First-principles data

Fe2MnLa2 (C2/m, no. 12) was studied in r2SCAN (remark: metallic, and in good metals electrons carry most of the heat), where its ratio of bulk to shear moduli (K/G) equals 2.28, its speed of longitudinal sound waves equals 3.46 km s⁻¹, its transverse sound velocity equals 1.82 km s⁻¹, its average sound velocity equals 2.04 km s⁻¹, its Debye temperature θD equals 215 K and its amorphous limit of the lattice thermal conductivity equals 0.50 W m-1 K-1.
Within r2SCAN+U, Zn9Mn3P8O32 (P-1, no. 2) is found to have a ratio of bulk to shear moduli (K/G) of 2.66, a speed of longitudinal sound waves of 5.56 km s⁻¹, a transverse sound velocity of 2.79 km s⁻¹, an average sound velocity of 3.13 km s⁻¹, a Debye temperature θD of 400 K and an amorphous limit of the lattice thermal conductivity of 1.1 W m-1 K-1.
LiBO2 (P21/c) was studied in r2SCAN, where its ratio of bulk to shear moduli (K/G) equals 1.68, its speed of longitudinal sound waves equals 7.03 km s⁻¹, its transverse sound velocity equals 4.05 km s⁻¹, its average sound velocity equals 4.49 km s⁻¹, its Debye temperature θD equals 638 K and its amorphous limit of the lattice thermal conductivity equals 1.9 W m-1 K-1.
FeCrO4F (C2/c) was studied in r2SCAN+U, where its ratio of bulk to shear moduli (K/G) equals 1.29, its speed of longitudinal sound waves equals 5.10 km s⁻¹, its transverse sound velocity equals 3.15 km s⁻¹, its average sound velocity equals 3.47 km s⁻¹, its Debye temperature θD equals 437 K and its amorphous limit of the lattice thermal conductivity equals 1.1 W m-1 K-1.
Within r2SCAN+rVV10, C2H10GaN (C2/c, no. 15) is found to have a ratio of bulk to shear moduli (K/G) of 1.74, a speed of longitudinal sound waves of 3.07 km s⁻¹, a transverse sound velocity of 1.75 km s⁻¹, an average sound velocity of 1.95 km s⁻¹, a Debye temperature θD of 279 K and an amorphous limit of the lattice thermal conductivity of 0.85 W m-1 K-1.
AuRhNb2 (P4/mmm, no. 123) was studied in r2SCAN (remark: metallic, and in good metals electrons carry most of the heat), where its ratio of bulk to shear moduli (K/G) equals 2.25, its speed of longitudinal sound waves equals 5.32 km s⁻¹, its transverse sound velocity equals 2.81 km s⁻¹, its average sound velocity equals 3.14 km s⁻¹, its Debye temperature θD equals 369 K and its amorphous limit of the lattice thermal conductivity equals 0.95 W m-1 K-1.
SrTiP2O8 (C2/c, no. 15) was studied in r2SCAN, where its ratio of bulk to shear moduli (K/G) equals 1.50, its speed of longitudinal sound waves equals 6.38 km s⁻¹, its transverse sound velocity equals 3.79 km s⁻¹, its average sound velocity equals 4.19 km s⁻¹, its Debye temperature θD equals 531 K and its amorphous limit of the lattice thermal conductivity equals 1.4 W m-1 K-1.
BaZrB2O6 (R-3c, no. 167) was studied in r2SCAN, where its ratio of bulk to shear moduli (K/G) equals 2.72, its speed of longitudinal sound waves equals 5.77 km s⁻¹, its transverse sound velocity equals 2.86 km s⁻¹, its average sound velocity equals 3.21 km s⁻¹, its Debye temperature θD equals 405 K and its amorphous limit of the lattice thermal conductivity equals 1.1 W m-1 K-1.
Within r2SCAN, BiAuAg6 (P-6m2, no. 187) (remark: metallic, and in good metals electrons carry most of the heat) is found to have a ratio of bulk to shear moduli (K/G) of 4.15, a speed of longitudinal sound waves of 3.26 km s⁻¹, a transverse sound velocity of 1.39 km s⁻¹, an average sound velocity of 1.57 km s⁻¹, a Debye temperature θD of 176 K and an amorphous limit of the lattice thermal conductivity of 0.47 W m-1 K-1.
Within r2SCAN, CaGeIrO6 (P-31c, no. 163) is found to have a ratio of bulk to shear moduli (K/G) of 2.08, a speed of longitudinal sound waves of 5.72 km s⁻¹, a transverse sound velocity of 3.10 km s⁻¹, an average sound velocity of 3.46 km s⁻¹, a Debye temperature θD of 445 K and an amorphous limit of the lattice thermal conductivity of 1.2 W m-1 K-1.
Ir4CaGe2 (P42/mnm, no. 136) was studied in r2SCAN (remark: metallic, and in good metals electrons carry most of the heat), where its ratio of bulk to shear moduli (K/G) equals 2.58, its speed of longitudinal sound waves equals 4.68 km s⁻¹, its transverse sound velocity equals 2.37 km s⁻¹, its average sound velocity equals 2.65 km s⁻¹, its Debye temperature θD equals 310 K and its amorphous limit of the lattice thermal conductivity equals 0.81 W m-1 K-1.
Ga2TaHf3 (Fmm2, no. 42) was studied in r2SCAN (remark: metallic, and in good metals electrons carry most of the heat), where its ratio of bulk to shear moduli (K/G) equals 1.61, its speed of longitudinal sound waves equals 4.55 km s⁻¹, its transverse sound velocity equals 2.65 km s⁻¹, its average sound velocity equals 2.94 km s⁻¹, its Debye temperature θD equals 330 K and its amorphous limit of the lattice thermal conductivity equals 0.78 W m-1 K-1.
VAlCa2O5 (Cm, no. 8) was studied in r2SCAN+U, where its ratio of bulk to shear moduli (K/G) equals 1.91, its speed of longitudinal sound waves equals 8.16 km s⁻¹, its transverse sound velocity equals 4.53 km s⁻¹, its average sound velocity equals 5.05 km s⁻¹, its Debye temperature θD equals 657 K and its amorphous limit of the lattice thermal conductivity equals 1.8 W m-1 K-1.
W2Si (Fddd, no. 70) was studied in r2SCAN (remark: metallic, and in good metals electrons carry most of the heat), where its ratio of bulk to shear moduli (K/G) equals 1.85, its speed of longitudinal sound waves equals 5.82 km s⁻¹, its transverse sound velocity equals 3.26 km s⁻¹, its average sound velocity equals 3.63 km s⁻¹, its Debye temperature θD equals 444 K and its amorphous limit of the lattice thermal conductivity equals 1.2 W m-1 K-1.
Within r2SCAN, Al4Pd4La3 (Immm, no. 71) (remark: metallic, and in good metals electrons carry most of the heat) is found to have a ratio of bulk to shear moduli (K/G) of 3.25, a speed of longitudinal sound waves of 4.35 km s⁻¹, a transverse sound velocity of 2.03 km s⁻¹, an average sound velocity of 2.29 km s⁻¹, a Debye temperature θD of 248 K and an amorphous limit of the lattice thermal conductivity of 0.62 W m-1 K-1.
As measured, ZnO (P63mc) has a longitudinal speed of sound of 5.96 km/s (Voigt-Reuss-Hill average of measured elastic constants), a transverse speed of sound of 2868 m/s, or 2.868 km/s (ceramic, conventionally sintered, extrapolated to zero porosity, ultrasonic velocity) and a Debye temperature of 416 K. Within r2SCAN, BCT-ZnO is found to have a ratio of bulk to shear moduli (K/G) of 4.01, a speed of longitudinal sound waves of 5.79 km s⁻¹, a transverse sound velocity of 2.50 km s⁻¹, an average sound velocity of 2.83 km s⁻¹, a Debye temperature θD of 364 K and an amorphous limit of the lattice thermal conductivity of 1.1 W m-1 K-1.